Computed values

| Formula | Symmetry | System | Theory | Remark | Result | experiment |
|---|---|---|---|---|---|---|
| Y2Mn3RuSi4 | P-4m2 | - | PET-OMat-S (machine-learned potential) | - | elastic constant C44 84.85 GPa; Poisson's ratio (Hill average) 0.262; longitudinal speed of sound in a polycrystal 6.314 km/s; transverse speed of sound in a polycrystal 3.587 km/s; elastic Debye temperature 471.2 K | - |
| MgSc2SiO6 | R-3 | - | HSE06 hybrid DFT | doubtful: it includes the strain energy of another functional's geometry | energy of formation -3.23 eV per atom | - |
| NaMgSb | P4/nmm | +2% strain along [110], no Poisson relaxation | DFT (PBEsol) | - | mean electron mass 0.39 electron masses | - |
| V2CoNiSi2 | P-4m2 | - | WC | - | density of states within about 0.2 eV of the Fermi level 1.087 states/eV per atom; largest spin moment on one atom 0.128 μB | - |
| Nb3Si2 | P4/mbm | - | PBEsol+SOC | - | density of states within about 0.2 eV of the Fermi level 0.711 states/eV per atom | - |
| CS14 | R-3m | at 8 GPa | PET-MAD-S 1.6+D3(BJ) (machine-learned potential) | - | volume 19.1 Å³ per atom | CS14 (R-3m) at ambient pressure: volume = 25.30 Å³/atom (diffraction) |
| Ba2PtCoSb2 | P-6m2 | - | MACE-MPA-0 (machine-learned potential) | - | bulk modulus 48 GPa | - |
| Hf2Co7 | C2/m | - | DFT-LDA | - | net moment 0.75 μB per atom | - |
| C28H12F4N4O2S2 | P-1 | - | rVV10 | doubtful: two programs disagree under rVV10 | mean electron mass 1.74 electron masses | - |
| Pt2Ge3Se5 | R-3m | - | optB88-vdW | doubtful | density of states within about 0.2 eV of the Fermi level 0.455 states/eV per atom | - |
| BaSrScBiO6 | R3 | - | AK13 | - | mean electron mass 0.58 electron masses | - |
| Ba3FeSn2O9 | P-3m1 | - | HSE06 hybrid DFT | - | largest spin moment on one atom 3.827 μB | - |